Computed values

Crystal, Symmetry, System, experiment, Method, Volume per atom [A^3/atom]
trigonal PdAuNiSn2, P3m1, -, -, SevenNet-0 (machine-learned potential), 19.0
tetragonal Ta4CoGe, I422, -, -, PET-OMat-S (machine-learned potential), 16.3
orthorhombic MnFe2Pb3, Cmmm, -, -, HSE03, 22.4
tetragonal SnCd4Se5, I-4, +1% biaxial strain parallel to (001), -, r2SCAN+rVV10+SOC, 30.1
TaV2C2, R-3m, -, -, hybrid DFT (HSE06), 10.9
Si2S3O, C2, -, -, AM05, 20.8
tetragonal YPd2P2, P4/mmm, -, -, hybrid DFT (HSE06), 16.5
epsilon-dititanium nitride, P42/mnm, uniaxial strain ∥ [110]: -0.75%, unstrained Ti2N (P42/mnm): volume 12.37 Å³/atom (diffraction), DFT (r2SCAN), 12.2